Calculated properties

Calculations on antifluorite sodium selenide with vdW-DF-cx yield a mean atomic volume of 26.7 Å3/atom. As measured, it has a volume of 26.31 Å³/atom (diffraction).
With r2SCAN meta-GGA, we obtain for stibnite antimony trisulfide (No. 62) an atomization energy per atom of 3.08 eV/atom. Experimentally, it has a cohesive energy of 3.12 eV per atom (heats of formation).
With PBE0, we obtain for FePb4Sb6S14 (No. 14) a mean atomic volume of 25.1 Å3/atom. In experiments on it, the volume is 24.27 Å³/atom (296 K, diffraction).
With PBE+D3, we obtain for A15 IrNb3 a net magnetic moment μ of 0.00 μB/atom.